Benchmark for Cr(N2H5)2(SO4)2 (P-1)

Volume
- calculated, r2SCAN+rVV10: 8.51 Å³/atom
- expt.: 8.71 Å³/atom (100 K, diffraction)